Computed values

[DFT (r2SCAN)] Ag2Au (space group P-3m1): average volume per atom = 17.4 A^3/atom
[DFT-PBEsol] AgPSe (space group Pnma): theoretical band-gap energy = 0.00 eV
[MACE-MPA-0 (machine-learned potential)] IrGe (space group P63/mmc): θ_D^el = 259.8 K [measured: IrGe (orthorhombic MnP-type, Pnma): Debye temperature 158 K (ceramic, calorimetric, low-temperature specific heat fit below 6 K)]
[HSE06+D3] cuprous cyanide (space group R3m) (remark: doubtful: it relaxed to a cell whose proportions differ from the given one's by over 8%): elastic stiffness constant C44 = 0.19 GPa
[DFT (r2SCAN)] Ti4N3SO (space group Cm), +1.6% biaxial strain parallel to (001), zero out-of-plane strain: mean nearest-neighbor separation = 2.063 Å, minimum first-shell coordination distance d_min of N = 1.987 Å, distance from N to its farthest first-shell neighbor = 2.251 Å
[DFT-PBEsol] Hf2TaV3C4 (space group P-3m1): near-Fermi-level density of states (DOS, window half-width ≈ 0.2 eV) = 0.499 states/eV per atom, spin polarization near E_F = 15.86 %, maximum local spin moment = 0.640 Bohr magnetons
[DFT (r2SCAN)] Fe2Pt3Co2 (space group C2/m): E_f = -0.16 eV atom⁻¹
[r2SCAN-L] Sc4RuAg3 (space group P4/mmm): average volume per atom = 19.1 A^3/atom
[DFT-PBEsol] TiNbAl6 (space group C2/m): average volume per atom = 15.6 A^3/atom
[hybrid DFT (HSE06)] VZnCd2In3 (space group C2/m): average volume per atom = 21.2 A^3/atom
[HSE12s] Zr4HfSiN2 (space group P-6m2): near-Fermi-level density of states (DOS, window half-width ≈ 0.2 eV) = 0.520 states/eV per atom
[DFT (r2SCAN)] Hf2ZrVMn2Si4 (space group Cm): minimum first-shell coordination distance d_min of Mn = 2.216 Å, distance from Mn to its farthest first-shell neighbor = 2.392 Å
[hybrid DFT (HSE06)] RbKC2O2 (space group Cmcm), -3% uniaxial strain along [010]: distance from O to its farthest first-shell neighbor = 1.294 Å, average Poisson strain = 0.501 %
[MACE-MPA-0 (machine-learned potential)] RbK4LiAs2 (space group R-3m): bulk modulus B_0 = 15 GPa
[PET-OMAD-S (machine-learned potential)] Ba2PbTiO6 (space group Fm-3m), ε_biax = +1% in the (001) plane: energy relative to the unstrained structure = 2.287 meV per atom, mean biaxial stress (tension positive) = 2.598 GPa
[DFT (LDA)] Zr6FeCd5 (space group Immm), under 2 GPa pressure: near-Fermi-level density of states (DOS, window half-width ≈ 0.4 eV) = 0.823 states/eV per atom
[rev-vdW-DF2] ZrSn2S4Se2 (space group C2/m), ε_biax = -1.5% in the (001) plane: average volume per atom = 23.5 A^3/atom
[DFT (r2SCAN)] V11Cr (space group Cmmm): average volume per atom = 13.1 A^3/atom
[PET-MAD-S 1.6 (machine-learned potential)] Sb4SSe5 (space group C2/m), -3.6% biaxial strain in the (001) plane: average volume per atom = 27.6 A^3/atom
[TM] Hf3ZrS3Se5 (space group Cm): theoretical band-gap energy = 0.63 eV
[HISS+SOC] TiTa (space group Pmmn): near-Fermi-level density of states (DOS, window half-width ≈ 0.2 eV) = 0.754 states/eV per atom
[GLLB-SC] carbon dioxide-III (space group Cmce), uniaxially strained by -1.2% along [100]: directionally averaged hole effective mass (harmonic mean) = 3.428 m_e
[DFT-PBEsol] LiLuNiGe (space group F-43m): E_f = -0.60 eV atom⁻¹
[DFT-PBEsol] Ti2V2Si2C (space group Cm), under 12 GPa pressure: average volume per atom = 12.2 A^3/atom
[DFT (LDA)] CoPt2Pd (space group P4/mmm), ↑↑↓↓ spin order: net spin moment = 0.00 μB per atom
[r2SCAN+SOC] Pt5Al3 (space group Pbam): theoretical band-gap energy = 0.00 eV
[PBEsol+DMFT] InVO4 (space group Cmcm), at 5 GPa: maximum PM-phase persistent d-shell moment = 0.020 Bohr magnetons, instantaneous d-shell moment (maximum over sites) = 1.477 Bohr magnetons
[PBEsol+D3] CF5NS2 (space group P-1), under 1.5 GPa pressure: theoretical lowest direct band-gap energy E_dir = 2.642 eV
[WC] MoRh5 (space group Cmmm): theoretical band-gap energy = 0.00 eV
[DFT (r2SCAN)] TaTiW2 (space group Fm-3m): near-Fermi-level density of states (DOS, window half-width ≈ 0.2 eV) = 1.135 states/eV per atom, mean Fermi velocity ⟨v_F⟩ = 5.539 10⁵ m/s, G_VRH = 61.64 GPa, polycrystalline Young's modulus (Hill) = 169.6 GPa, elastic stiffness constant C11 = 308.2 GPa, elastic stiffness constant C12 = 186.2 GPa
[DFT-PBEsol] BaRh3Ni2 (space group P6/mmm): elastic stiffness constant C33 = 265.3 GPa, elastic stiffness constant C44 = 74.35 GPa, Poisson's ratio from the Hill-averaged bulk and shear moduli = 0.316, polycrystalline longitudinal sound velocity = 4.993 km/s, polycrystalline shear wave velocity = 2.592 km/s, θ_D^el = 340.4 K
[r2SCAN+D3(BJ)] manganese disulfide (space group Fmm2): density ρ = 3.606 g/cm3, mean nearest-neighbor separation = 2.366 Å, length of lattice vector a = 3.319 Å, length of lattice vector b = 11.57 Å, unit cell dimension c = 5.709 Å, average distance from the Mn site to its 6 nearest neighbors = 2.370 Å [measured: MnS2 (hauerite, Pa-3): density 3.46 g/cm³ (specific gravity)]